At the DFT-PBE level, In2CdSe2Te2 (space group C2, No. 5) (+3% [100] uniaxial strain) shows a lattice constant a of 8.913 Å, a b-axis length of 11.90 Å, a c lattice constant of 6.289 Å, a calculated density of 5.258 g/cm³, a mean distance to the closest neighbouring atom of 2.715 Å and a distance from tellurium to the closest atom in its first coordination shell of 2.826 Å.

At the rSCAN level, NbTa2C3 (space group P-62m, No. 189) shows a DOS near EF (about ±0.2 eV) of 0.562 states/eV per atom.

At the PET-OMat-S (machine-learned potential) level, delta-tungsten mononitride (space group P-6m2, No. 187) (+0.5% [1-100] uniaxial strain) shows a lowest Γ-point phonon frequency excluding acoustic modes (imaginary reported as negative) of 323.8 cm⁻¹.

According to DFT-PBE, Mn3VO8 (space group C2/m, No. 12) (remark: doubtful) has a magnetic moment of 0.30 μ_B/atom.

According to B3LYP, Bi8Te9 (space group R-3m, No. 166) ((0001) biaxial strain, ε = -1%) (remark: doubtful) has a calculated Eg of 0.30 eV.

According to HSE06@PBE, Hf3Si3N8 (space group C2) has a calculated Eg of 2.99 eV.

According to DFT-r2SCAN, CoPtNi2Si4 (space group Pm) (+1.6% uniaxial strain along [100]) has a DOS near EF (about ±0.2 eV) of 0.264 states/eV per atom.

At the DFT-PBE level, CsH2AsO4 (space group P21/m) (-0.5% uniaxial strain along [100]) shows a lattice constant a of 5.165 Å, a b-axis length of 6.644 Å, a c lattice constant of 8.186 Å, a calculated density of 3.392 g/cm³, a mean distance to the closest neighbouring atom of 1.512 Å and a distance from cesium to the closest atom in its first coordination shell of 3.193 Å. As measured, unstrained CsH2AsO4 (I-42d) has a density of 3.53 g/cm³ (single crystal).

According to DFT-PBEsol, AlRuLa2O6 (space group P4/mmm, No. 123) (at 1.5 GPa) has a DOS near EF (about ±0.2 eV) of 0.348 states/eV per atom and a spin polarization P close to the Fermi level of -5.56 %.

At the DFT-PBE level, half-Heusler MnIrSb ((111) biaxial strain, ε = +1.5%) shows a magnetic moment of 1.09 μ_B/atom. As measured, unstrained MnIrSb (C1_b half-Heusler, F-43m) has a saturation moment per atom of 1.27 μB.

At the PBEsol+D3(BJ) level, tetragonal lithium indate shows a calculated Eg of 2.01 eV. In the lab, LiInO2 (I41/amd) shows an optical gap of 4.0 eV (from a Tauc plot, at an unstated temperature, by diffuse reflectance, on a powder).

According to CHGNet 0.3.0 (machine-learned potential), zinc-blende InP (space group F-43m) (+1.5% biaxial strain in the (001) plane) has an average volume per atom of 26.6 Å³ per atom. Experimentally, unstrained InP (F-43m) has a volume of 25.03 Å³/atom (diffraction).

At the DFT-PBE level, NbYZn2O6 (space group Cc, No. 9) shows an average volume per atom of 13.5 Å³ per atom.

At the r2SCAN+D3(BJ) level, PbLaSn2O6 (space group R32) shows a DOS near EF (about ±0.2 eV) of 0.137 states/eV per atom.

At the DFT-PBE level, Au2Cs2Br5F (space group Fmm2, No. 42) shows a calculated density of 5.015 g/cm³, a mean distance to the closest neighbouring atom of 2.663 Å, a lattice constant a of 11.17 Å, a b-axis length of 11.81 Å, a c lattice constant of 10.83 Å and an average distance from the F site to its first coordination shell of 2.036 Å.

According to PBE0, N-melilite (Y2Si3N4O3) has a calculated minimum vertical band gap of 5.498 eV.

At the PBE+D4 level, AlInGa2P4 (space group P3m1, No. 156) (P3m1 ordering, 30% unlike pairs) (remark: doubtful: it includes the strain energy of another functional's geometry) shows an energy difference ΔE with respect to the P3m1 arrangement having 40% dissimilar-atom pairs of -1.746 meV/atom.

At the DFT-PBE level, a sheet of Sn2S3Se shows a mean distance to the closest neighbouring atom of 2.618 Å, a vertical height h between the lowest and highest atoms of 3.104 Å, a lattice constant a of 3.738 Å, a b-axis length of 6.467 Å and a mean Sn-site bond distance (CN = 6) of 2.632 Å.

According to DFT-PBEsol, Zr3Si3N8 (space group R-3m, No. 166) (+1.5% [11-20] uniaxial strain) has a ⟨ε⊥⟩ of -0.509 %.

According to DFT-PBE, In2AlP2As (space group P3m1) has an elastic tensor component C13 of 32.29 GPa, an elastic tensor component C33 of 122.2 GPa and an elastic tensor component C44 of 29.51 GPa.

According to DFT-PBEsol, ZnMg3O4 (space group Cmmm, No. 65) (+2.4% biaxial strain parallel to (001), zero out-of-plane strain) has a ΔE vs. the undeformed cell of 12.62 meV/atom and an average in-plane normal stress (+ tensile, − compressive) of 8.864 GPa.

According to DFT-PBEsol, SiIn (space group I-4m2, No. 119) has a DOS near EF (about ±0.2 eV) of 0.477 states/eV per atom and an average vF of 10.39 10⁵ m/s.

According to PET-OMat-S (machine-learned potential), SiSb (space group P6_3/mmc, No. 194) has an average volume per atom of 27.0 Å³ per atom.

At the HSE06@PBE level, rhombohedral diindium trioxide shows a calculated minimum vertical band gap of 2.641 eV. In experiments on In2O3 (bixbyite, Ia-3), the band gap is 2.93 eV.